| Crystal | Space group | System | Functional | Remark | Result | experiment |
|---|---|---|---|---|---|---|
| U2RhTl8 | P4/mmm | - | PBEsol+SOC | - | calculated band gap 0.00 eV | - |
| Nb4Co3PtSi8 | I-42m | - | N12 | - | density of states within about 0.4 eV of the Fermi energy 0.567 states/eV per atom | - |
| COSe | R3m | +1.5% biaxial strain in the (10-10) plane | HSE06+D3 | without LO-TO splitting | maximum zone-center phonon frequency (no LO-TO splitting) 2066 1/cm | - |
| AgInSe2 | R-3m | - | DFT-r2SCAN | - | density of states within about 0.2 eV of the Fermi energy 0.217 states/eV per atom; mean Fermi velocity ⟨vF⟩ 3.478 10⁵ m/s; elastic constant C11 110.6 GPa; elastic constant C12 48.88 GPa; elastic constant C13 47.61 GPa; elastic constant C33 89.94 GPa | - |
| Cu2HgSnS4 | C2 | - | DFT-PBEsol | - | energy relative to the I-42m ordering 2.498 meV atom⁻¹ | - |
| CoPd₂ | Cmcm | - | MACE-MPA-0 (machine-learned potential) | - | Hill-averaged shear modulus GH 66.23 GPa; Young's modulus E in the Hill approximation 175.8 GPa; isotropic Poisson ratio (VRH) 0.327; polycrystalline longitudinal sound velocity 4.927 km s⁻¹; S-wave velocity of the polycrystalline material 2.496 km s⁻¹; θD^el 344.4 K | - |
| NbSn₂Se₂Te₄ | P3m1 | - | optPBE-vdW | - | ΔEf -0.19 eV/atom | - |
| UCoGa5 | P4/mmm | +1.5% biaxial strain in the (001) plane, other dimensions held | PET-MAD-S 1.6 (machine-learned potential) | - | E_strain 5.568 meV atom⁻¹; ⟨σ∥⟩ (tension positive) 3.432 GPa | - |
| PdSiTe | Pca2₁ | +3% biaxial strain in the (100) plane, other dimensions held | SevenNet-l3i5 (machine-learned potential) | - | E_strain 20.76 meV atom⁻¹; ⟨σ∥⟩ (tension positive) 4.760 GPa | - |
| Y2Fe2In | Cmmm | - | SevenNet-l3i5 (machine-learned potential) | - | K0 72 GPa | - |
| Ba₂Bi₂O₅ | Ima2 | - | DFT-r2SCAN | - | strong-absorption onset (α = 10 μm⁻¹) 3.057 eV; reflectance at 589 nm 18.20 %; optical constant n at 589 nm 2.486; absorption index k at 589 nm 0.079; optical constant n at 193 nm 1.903; absorption index k at 193 nm 1.096 | - |
| Nb₂PdPtGe₂ | Pmc2₁ | - | SG4 | - | ΔEf -0.63 eV/atom | - |
| Mn6BSi2 | P-62m | no spin | r2SCAN-L | - | average volume per atom 10.3 A^3/atom | - |
| SrV₂O₄ | Cmcm | - | DFT-r2SCAN | - | density of states within about 0.4 eV of the Fermi energy 0.314 states/eV per atom; spin polarisation near the Fermi level 99.45 %; Hill-averaged shear modulus GH 93.90 GPa; Young's modulus E in the Hill approximation 239.9 GPa; largest local magnetic moment (spin contribution) 1.612 μ_B; isotropic Poisson ratio (VRH) 0.277 | - |
| Sr2RhZnN | P4/mmm | - | vdW-DF-cx | - | average volume per atom 21.4 A^3/atom | - |
| Sn₃Ge₃Se₅Te | P3m1 | - | DFT-PBEsol | - | a 4.093 Å; c-axis lattice parameter 20.36 Å; mass per unit volume 6.166 g/cm³; average distance from each atom to its closest neighbor 2.824 Å | - |
| double perovskite Ba2FeMoO6 | Fm-3m | - | r2SCAN+SOC | - | magnetization M 0.40 μB per atom | saturation moment per atom = 0.36 μB (powder, SQUID magnetometry) |
| Ca2ZnSeO6 | R-3 | - | DD-RSH-CAM | - | calculated direct gap Eg,dir 4.459 eV | - |
| CaGe₂Te₃ | Immm | - | DFT-HSE06 | doubtful: it includes the strain energy of another functional's geometry | ΔEf -0.58 eV/atom | - |
| RhRu6Pt | P-6m2 | on the lattice of RhCo6Pt | rVV10 | - | density of states within about 0.2 eV of the Fermi energy 0.788 states/eV per atom | - |
| Ag₂Cu₅ | I4/mmm | - | PET-OMat-S (machine-learned potential) | - | ΔEf 0.05 eV/atom | - |
| GeSc4Se7 | P-3m1 | - | vdW-DF-C09 | - | calculated band gap 1.03 eV | - |
| GaBN2 | P-4m2 | +2% uniaxial strain along [110], other dimensions held | DFT-HSE06 | - | calculated direct gap Eg,dir 4.751 eV; E_strain 4.495 meV atom⁻¹; uniaxial normal stress (compression negative) 8.674 GPa | - |
| InBPSb | P3m1 | - | BEEF-vdW | - | Hill-averaged shear modulus GH 43.87 GPa; Young's modulus E in the Hill approximation 108.0 GPa; elastic constant C11 130.1 GPa; elastic constant C12 36.02 GPa; elastic constant C13 22.75 GPa | - |